Computed values

[MACE-MPA-0 (a learned potential that was trained on PBE), at its own relaxed structure and not DFT's] cotunnite-type PbBr2 (Pnma): formation energy per atom = -0.92 eV atom⁻¹; vs measured: formation enthalpy -0.9584 eV/atom (298 K)
[r²SCAN+rVV10] orthoferrite YbFeO3 (Pnma) (remark: in its own antiferromagnetic order): magnetization M = 0.00 μB per atom; vs measured: saturation moment per atom 0.009 μB (orthoferrite, in a saturating field, weak ferromagnetic moment of canted antiferromagnet)
[r²SCAN+rVV10] orthorhombic KO10V4 (Cmcm, no. 63) (remark: without LO-TO splitting): top zone-centre optical mode = 1081 cm^-1
[SCAN] ulexite (NaCaB5O6(OH)6·5H2O): mean atomic volume = 8.2 Å³ per atom; vs measured: volume 8.61 Å³/atom (diffraction)
[PBE] monoclinic titanium trisulfide (P2_1/m, no. 11): lattice parameter a = 5.032 Å, unit-cell parameter c = 9.711 Å, β angle = 94.58 deg; vs measured: a = 4.948, b = 3.379, c = 8.748 Å (single crystal, single-crystal X-ray diffraction, on the paper's own axes)
[PBE+D3] AlCTi2 MAX phase (remark: the same as without the splitting, since it is a metal in PBE+D3): maximum phonon frequency at Γ with the non-analytical term correction = 664 cm^-1
[AM05] roaldite (tetrairon nitride): magnetization M = 1.45 μB per atom; vs measured: saturation moment per atom 1.78 μB (0 K, absolute saturation)
[r2SCAN] VCo3 (P63/mmc): mean atomic volume = 10.8 Å³ per atom; vs measured: VCo3 (P6/mmm): volume 11.21 Å³/atom (diffraction)